Task: estimate the GGA-PBEsol result for Au4Ni (I4/mmm).
Answer: DOS within ~0.2 eV of E_F 0.504 states/eV per atom

Task: estimate the GGA-PBEsol result for tetragonal Ni2Ir4GaAl (P4/mmm).
Answer: min. optical phonon freq. at Γ (imag. as negative) 52.26 cm⁻¹

Task: estimate the PET-OMAD-S (machine-learned potential) result for tetragonal Y4Pt4GaSn (P4/mbm).
Answer: volume 20.9 A^3/atom

Task: estimate the r²SCAN result for orthorhombic SrCuInS3 (Cmcm).
Answer: unit cell dimension a 3.887 Å, cell length b 12.73 Å, c-axis length 10.11 Å, theoretical density 4.806 g/cc, ⟨d_NN⟩ 2.496 Å and shortest bond length from Cu to its first coordination sphere 2.329 Å

Q: What does SevenNet-l3i5 (machine-learned potential) give for γ′-TiCo3?
A: The volume is 11.7 A^3/atom.
As measured, it has a volume of 11.80 Å³/atom (diffraction).

Q: What does GGA-PBEsol give for Ga13C2 (R-3m)?
A: The elastic stiffness c33 is 135.2 GPa, the elastic stiffness c44 is 29.95 GPa, the Poisson's ratio (Voigt–Reuss–Hill average) is 0.312, the longitudinal wave speed c_L in a polycrystal is 4.639 km s⁻¹, the transverse wave speed c_T in a polycrystalline solid is 2.426 km s⁻¹ and the θ_D from elastic constants is 301.1 K.

Q: What does r2SCAN+rVV10 give for BaSrCaFeO6 (I-4m2)?
A: The net spin moment is 0.40 μB/atom.

Task: estimate the r2SCAN+D3(BJ) result for trigonal Hf3TiSe5Te3 (P3m1).
Answer: ΔE_f -1.28 eV atom⁻¹

Task: estimate the SevenNet-0 (machine-learned potential) result for hexagonal RbTlSc2S4 (P-6m2).
Answer: volume 24.2 A^3/atom

Task: estimate the MACE-MPA-0 (machine-learned potential) result for trigonal Ta3Si5C8 (P3m1).
Answer: volume 12.0 A^3/atom

Task: estimate the BLYP result for tetragonal LiAuAl2Se4 (I-42m).
Answer: min. optical phonon freq. at Γ (imag. as negative) 24.60 cm⁻¹

Task: estimate the HSE03 result for rhombohedral WC2 (R-3m) (fixed WB2 cell).
Answer: DOS within ~0.2 eV of E_F 0.271 states/eV per atom and ⟨v_F⟩ 8.692 10⁵ m/s

Task: estimate the GGA-PBEsol result for monoclinic Zr2Ti2C3 (C2/m).
Answer: volume 13.0 A^3/atom

Q: What does r²SCAN give for cubic RuRhPtAl (F-43m)?
A: The volume is 14.3 A^3/atom.

Q: What does GGA-PBEsol give for orthorhombic scandia (Pbca) (biaxial ε_∥ = +1.2%, (100) plane)?
A: The m_e* is 2.40 m0.

Task: estimate the HSE06 result for orthorhombic Ni2Pd2Cu (Cmcm) (remark: doubtful: the cell isn't fully relaxed).
Answer: ΔE_f -0.20 eV atom⁻¹